Li₄H₃O₃I [P2₁/m] / PBE / volume per atom: 13.8 Å³ per atom
Be4I5Br3 [P1], -1.5% biaxial strain in the (001) plane / PET-MAD-S 1.6+D3(BJ) (machine-learned potential) / volume per atom: 31.0 Å³ per atom
ordered K₀.₅Li₀.₅Ta₀.₅Nb₀.₅O₃ [R3] / SevenNet-l3i5 (machine-learned potential) / volume per atom: 13.0 Å³ per atom
SrPd₂As₂ [I4/mmm] / MS2 / volume per atom: 19.6 Å³ per atom
CsSb₄F₁₃ [I4̄] / PBE+D3(BJ) / volume per atom: 17.2 Å³ per atom; vs experiment: CsSb4F13 (I4/m): volume = 17.51 Å³/atom (diffraction)
Zn₇S₄Se₃ [R3m], R3m-ordered, unlike-pair fraction 14% / r²SCAN / volume per atom: 20.9 Å³ per atom
Ni₂Ge [Pnma] / PET-OMat-S (machine-learned potential) / volume per atom: 11.9 Å³ per atom
ordered In₀.₇₅Ga₀.₂₅N [Pm], uniaxially strained by +3% along [010] / r²SCAN / volume per atom: 14.6 Å³ per atom
Ni₂GaSb [Pmn2₁] / PET-MAD-S 1.6 (machine-learned potential) / volume per atom: 15.0 Å³ per atom
CsAgO [I4/mmm], started as I4/mmm / MACE-MPA-0 (machine-learned potential) / volume per atom: 28.2 Å³ per atom; vs experiment: volume = 26.96 Å³/atom (diffraction)
Ba₃WS₆ [Fm3̄m] / PBEsol / volume per atom: 28.0 Å³ per atom
Mo₃ZrNb₂N₆ [P3m1] / PET-OMat-S (machine-learned potential) / volume per atom: 10.9 Å³ per atom